DFT results

Mg4PdSn (I422) (keeping the Mg4PdAl lattice) was studied in DFT (PBEsol), where its calculated energy gap equals 0.0 eV.

Ag2CdSiS2Se2 (Fmm2) was studied in LAK, where its calculated energy gap equals 1.2 eV.

Within DD-r2SCANH, InGaAl3P5 (Imm2) is found to have a calculated energy gap of 2.4 eV.

Within DFT-LDA, CuInW2O8 (C2/c) is found to have a calculated energy gap of 0.9 eV.

AgCuCdSiSe4 (I-4) was studied in vdW-DF3-opt1, where its calculated energy gap equals 0.2 eV.

GaBiO4 (Cmmm) was studied in HISS, where its calculated energy gap equals 2.4 eV.

PbCO2Cl (C2/m) (+2% (010) biaxial strain, out-of-plane dimension fixed) was studied in MN15, where its calculated energy gap equals 6.2 eV.

Within HSE06 hybrid DFT, Ba2MgB2O6 (R-3m) is found to have a calculated energy gap of 6.6 eV.

indium monosulfide (Pnnm) (+1% equibiaxial strain in (100)) was studied in RS-DDH, where its calculated energy gap equals 2.0 eV. Experiment gives unstrained InS (Pnnm) a band gap of 1.9 eV (single crystal, 300 K, optical measurements).

Within rMGGAC, actinium oxide (P-3m1) (at 12 GPa) is found to have a calculated energy gap of 4.3 eV.

AsSeCl (C2/m) was studied in optB88-vdW, where its calculated energy gap equals 1.1 eV.

Sr6S5Se (C2/m) was studied in DSH, where its calculated energy gap equals 4.2 eV.